Task: estimate the PET-MAD-S 1.6 (machine-learned potential) result for ordered Hf$_{0.5}$Ti$_{0.5}$MoC$_2$ (space group #12) (-2% uniaxial strain along [010]).
Answer: ΔE vs. the undeformed cell 4.929 meV per atom and uniaxial stress (+ tensile, − compressive) -7.219 GPa

Q: What does AM05 give for fluorite-type Al$_2$Cu (space group #225) (started as Fm-3m)?
A: The volume per atom is 16 Å^3/atom.
In experiments on Al2Cu (I4/mcm), the volume is 14.96 Å³/atom (diffraction).

Task: estimate the DFT (PBE) result for CaMnSe2 (space group I41/amd).
Answer: net magnetic moment μ 0.0 Bohr magnetons per atom

Q: What does DFT (LDA) give for LiBiO$_3$ (lithium bismuthate) (space group #161)?
A: The bulk modulus K is 96 GPa.

Q: What does MACE-MPA-0 (machine-learned potential) give for Ba2RuNbO6 (space group P4/mmm)?
A: The Voigt–Reuss–Hill shear modulus is 70.68 GPa, the VRH Young's modulus is 184.1 GPa, the single-crystal elastic constant C11 is 256.1 GPa, the single-crystal elastic constant C12 is 105.0 GPa, the single-crystal elastic constant C13 is 113.8 GPa and the single-crystal elastic constant C33 is 220.3 GPa.

Q: What does HSE06@PBE give for ordered RbO$_3$I$_{0.5}$Br$_{0.5}$ (space group #160)?
A: The theoretical direct band gap is 4.632 eV.

Q: What does EAM (force field) give for FeCoNi (space group #38) (+1.5% biaxial strain in the (001) plane)?
A: The ΔE vs. the undeformed cell is 3.400 meV per atom and the mean in-plane stress σ$_∥$ (positive = tensile) is 3.162 GPa.

Q: What does DFT (PBEsol) give for wurtzite SiGe (space group P63mc)?
A: The volume per atom is 21 Å^3/atom.

Q: What does DFT (PBE) give for AlGaNSb (space group #7) (+1% uniaxial strain along [001])?
A: The largest N–ligand distance in the first coordination shell is 2.180 Å and the mean lateral strain ε$_{lat}$ is -0.174 %.

Task: estimate the GW (G₀W₀@LDA) result for CsSnBrI$_2$ perovskite (space group #123).
Answer: theoretical E$_g$ 0.9 eV
Experiment gives CsSnBrI2 (phase not stated) an optical gap of 1.37 eV (Tauc plot).

Q: What does DFT (PBE) give for LaScO$_3$ (lanthanum scandate) (space group #156)?
A: The formation energy from the elements is -3.3 eV/atom.

Task: estimate the DFT (r2SCAN) result for PdSe (palladium(II) selenide) (space group #216).
Answer: DOS within ~0.2 eV of E$_F$ 0.912 states/eV per atom and average Fermi velocity 6.233 10⁵ m/s

Task: estimate the r2SCAN+rVV10 result for CrPCl (space group #156).
Answer: electron effective mass m* 0.94 m0

Q: What does DFT (PBE) give for ZrSiO$_4$ (zirconium silicate) (space group #65)?
A: The theoretical E$_g$ is 1.4 eV.
Experiment gives ZrSiO4 (amorphous) a band gap of 6.0 eV.

Q: What does DFT (PBE) give for Sr2HfPbO6 (space group Fm-3m) (remark: without LO-TO splitting)?
A: The maximum zone-center phonon frequency (no LO-TO splitting) is 767 cm^-1.

Q: What does optB88-vdW give for Au3Cu (space group Pm-3m)?
A: The average Fermi velocity is 9.071 10⁵ m/s, the Voigt–Reuss–Hill shear modulus is 26.02 GPa, the VRH Young's modulus is 73.59 GPa, the single-crystal elastic constant C11 is 164.9 GPa, the single-crystal elastic constant C12 is 131.7 GPa and the single-crystal elastic constant C44 is 35.18 GPa.

Q: What does PBE+U give for EuAg$_2$Sn$_3$Sb (space group #62)?
A: The cell parameter a is 20.42 Å, the cell length b is 4.764 Å and the lattice parameter c is 7.575 Å.

Q: What does DFT (PBE) give for GaAlBAs$_3$ (space group #156)?
A: The theoretical E$_g$ is 0.2 eV.

Task: estimate the DFT (r2SCAN) result for NbTiO$_4$ (space group #65).
Answer: DOS within ~0.2 eV of E$_F$ 0.560 states/eV per atom

Q: What does DFT (PBEsol) give for a nanosheet of CdBiS$_2$Cl?
A: The reciprocal of the direction-averaged inverse hole effective mass is 0.436 m0.

Q: What does DFT (PBE) give for LaAlSi (space group I41md) (-1% biaxial strain in the (001) plane)?
A: The theoretical E$_g$ is 0.0 eV.

Task: estimate the CHGNet 0.3.0 (machine-learned potential) result for Ba$_2$FeNbO$_6$ (barium iron niobate) (space group #123) (remark: without LO-TO splitting).
Answer: maximum zone-center phonon frequency (no LO-TO splitting) 644 cm^-1

Task: estimate the DFT (PBEsol) result for YFe$_3$GaBi (space group #187) (+1.5% uniaxial strain along [1-100]).
Answer: net magnetic moment μ 0.0 Bohr magnetons per atom

Task: estimate the GW (G₀W₀@LDA) result for tetragonal zirconia.
Answer: theoretical direct band gap 5.780 eV
In the lab, ZrO2 (tetragonal, P42/nmc) shows a smallest direct gap of 5.87 eV (film, nanostructure, 5 nm layers in Al2O3 nanolaminate, Al2O3 absorption subtracted, optical transmission and reflection).